{"formula": "anatase-type ZrO2", "sg": "I41/amd", "case": "-1.2% biaxial strain in the (110) plane", "xc": "DFT (PBEsol)", "remark": "without LO-TO splitting", "top optical phonon [cm⁻¹]": 624, "measured": "unstrained ZrO2 (monoclinic, P21/c): highest zone-centre phonon 753 cm⁻¹ (powder, Raman spectroscopy)"}
{"formula": "CuSiAsS", "sg": "No. 160", "xc": "DFT (PBEsol)", "shear modulus (Hill average) [GPa]": 42.27, "Young's modulus (Hill average) [GPa]": 109.1, "elastic constant C11 [GPa]": 153.6, "elastic constant C12 [GPa]": 64.35, "elastic constant C13 [GPa]": 44.78, "elastic constant C33 [GPa]": 167.6}
{"formula": "Tl2KRbBrCl3", "sg": "No. 6", "xc": "DFT (LDA)", "remark": "doubtful: it includes the strain energy of another functional's geometry", "energy of formation [eV per atom]": -1.52}
{"formula": "Cs2POF5", "sg": "No. 107", "xc": "DFT (PBEsol)", "lowest optical phonon at the zone centre (negative if imaginary) [cm⁻¹]": 57.23, "mean electronic relative permittivity": 2.149, "long-wavelength refractive index (mean over directions)": 1.466, "birefringence (extraordinary less ordinary index)": -0.003}
{"formula": "caesium sulphide", "sg": "No. 225", "xc": "DFT (PBEsol)", "volume [Å³ per atom]": 42.6, "measured": "Cs2S (Pnma): volume 39.93 Å³/atom (diffraction)"}
{"formula": "thortveitite (scandium pyrosilicate)", "case": "+1% uniaxial deformation along [001], cell otherwise fixed", "xc": "DFT (r2SCAN)", "mean distance to the nearest neighbour [Å]": 1.712, "shortest distance from Si to its first shell of neighbours [Å]": 1.613, "longest distance from Si to its first shell of neighbours [Å]": 1.636}
{"formula": "Fe-Pd compound FePd5", "sg": "No. 189", "xc": "DFT (r2SCAN)", "remark": "doubtful: two programs disagree under PBEsol", "energy of formation [eV per atom]": -0.11}
{"formula": "anti-CdI2-type dititanium monoxide", "case": "sheared by +1.5% between the [11-20] and [1-100] axes", "xc": "PBEsol+DMFT", "largest lasting moment of a d shell in the paramagnet [μB]": 0.071, "largest instantaneous moment of a d shell [μB]": 1.575, "mass enhancement of the quasiparticles": 1.221}
{"formula": "ordered Mg0.5Zn0.5O", "sg": "No. 31", "case": "(001) biaxial strain, ε = +0.8%", "xc": "DD-r2SCANH", "theoretical band gap [eV]": 4.71, "measured": "Mg0.5Zn0.5O (alloy, P63mc): band gap 4.5 eV (film)"}
{"formula": "Cr-Ni compound CrNi5", "sg": "No. 65", "case": "at the lattice parameters of WNi5", "xc": "r2SCAN+rVV10", "density of states within about 0.2 eV of the Fermi level [states/eV per atom]": 1.045, "spin polarisation near the Fermi level [%]": 8.18, "largest spin moment on one atom [μB]": 2.601}
{"formula": "Hg2Cd4S3TeSe2", "sg": "No. 8", "case": "(001) biaxial strain, ε = -3.6%", "xc": "DFT (r2SCAN)", "remark": "without LO-TO splitting", "top optical phonon [cm⁻¹]": 298}
{"formula": "CaTlSeCl", "sg": "R3m", "xc": "DFT (LDA)", "mean electron mass [electron masses]": 1.17}